ordered CuIn0.5Ga0.5Te2 in I-4, +2.25% biaxial strain in the (110) plane / MACE-MPA-0 (machine-learned potential) / lowest zone-centre optic mode frequency (negative when imaginary): 55.52 cm-1
Ba2CaZn3O3S3 in R3 / DD-r2SCANH / calculated min. direct gap: 4.445 eV
Cd2OSe in I-42d / r²SCAN / V/N: 21.6 A^3/atom
ZnRhF6 in R-3 / r2SCAN+rVV10 / V/N: 11.8 A^3/atom
ordered CdS0.5Te0.5 in P-4m2 / GGA-PBEsol / calculated min. direct gap: 0.432 eV
HfTaAsP in P-6m2 / MACE-MPA-0 (machine-learned potential) (remark: without LO-TO splitting) / highest-frequency Γ mode without LO–TO splitting: 340 cm-1
Cs2MgICl3 in Immm / HSE / V/N: 36.6 A^3/atom
Li2MgSiSe3S in P1 / r²SCAN / density: 3.043 g/cc / mean nearest-neighbor separation: 2.315 angstrom / cell parameter a: 5.813 angstrom / cell length b: 5.852 angstrom / unit-cell parameter c: 6.734 angstrom / mean bond length between the Si site and its 4 nearest neighbours: 2.244 angstrom
Fe5Co in Cmmm, on the lattice of Fe5Ir / v2-sregTM / calculated band gap Eg: 0.00 eV
Li5TlO4 in P2/m / SevenNet-l3i5 (machine-learned potential) (remark: without LO-TO splitting) / highest-frequency Γ mode without LO–TO splitting: 555 cm-1
Ni2Cu in P-3m1 / r2SCAN+rVV10 / magnetic moment: 0.43 μ_B/atom
MgCu2SiSe4 in I-42m / r2SCAN+SOC / formation energy from the elements: -0.64 eV atom⁻¹
Hg4Se3S in Amm2, -4.5% uniaxial strain along [010] / N12 / lowest zone-centre optic mode frequency (negative when imaginary): -32.84 cm-1
CoSn2 in Fm-3m, -1% biaxial strain in the (001) plane / MACE-MPA-0 (machine-learned potential) (remark: without LO-TO splitting) / highest-frequency Γ mode without LO–TO splitting: 195 cm-1
alpha-GeTe in R3m, -2.4% biaxial strain in the (10-10) plane, other dimensions held / r2SCAN0 / calculated band gap Eg: 1.02 eV [observed: unstrained GeTe (distorted rock salt, R3m): band gap = 0.6 eV]
Lu2Zr2Se7 in Fd-3m / DFT-LDA / V/N: 25.2 A^3/atom